Calculated properties

HSE06 run on Cu4O3 (I41/amd) finished: Cu spin moment = 0.71 μ_B [expt.: ordered moment 0.46 μB (single crystal, for Cu, single-crystal neutron diffraction)]
optB86b-vdW run on dolerophanite (copper(II) oxysulfate) finished: Cu spin moment = 0.49 μ_B [expt.: ordered moment 0.86 μB (monoclinic dolerophanite, for Cu, 1.5 K, neutron powder diffraction)]
r2SCAN run on tetragonal Cu3Ba2O4Cl2 (I4/mmm, #139) finished: Cu spin moment = 0.63 μ_B [expt.: ordered moment 0.61 μB (for Cu, 5 K, neutron powder diffraction)]
optB88-vdW run on CuAl2O4 (Fd-3m) finished: Cu spin moment = 0.61 μ_B